Computed values

r²SCAN gives Ti$_{2}$TaTl [P4/mmm] a volume of 18.6 Å³/atom.
r²SCAN predicts that TiIr$_{3}$Al$_{2}$ [P$\bar{3}$m1] has a volume of 14.0 Å³/atom.
In experiments on MoGe2 (Pnma), the volume is 15.65 Å³/atom (diffraction). r²SCAN gives beta-MoGe2 [I4/mmm] a volume of 15.1 Å³/atom.
r²SCAN gives Ni$_{5}$SnAs$_{2}$ [Immm] a volume of 13.4 Å³/atom.
r2SCAN+rVV10 gives HgP$_{2}$ [P6$_{3}$/mmc] a volume of 22.5 Å³/atom.
Experiment gives BiAsO4 (I41/a) a volume of 12.58 Å³/atom (diffraction). HSE06 gives tetrarooseveltite (BiAsO$_{4}$) a volume of 12.6 Å³/atom.
r2SCAN+rVV10 predicts that Ni$_{6}$SbTe$_{2}$ [I$\bar{4}$m2] has a volume of 15.8 Å³/atom.
Experimentally, Co2MnSi (Fm-3m) has a volume of 11.09 Å³/atom (diffraction). r²SCAN predicts that Heusler Co$_{2}$MnSi has a volume of 10.9 Å³/atom.
r²SCAN gives Mn$_{2}$FeGa [Imm2] a volume of 13.0 Å³/atom.
rev-vdW-DF2 gives BiTeSe$_{4}$ [P2/m] a volume of 27.2 Å³/atom.
r2SCAN+rVV10 predicts that K$_{2}$GeP$_{2}$ [Ibam] has a volume of 27.9 Å³/atom.
rev-vdW-DF2 gives Bi2Sn2S5 [P-3m1] a volume of 25.5 Å³/atom.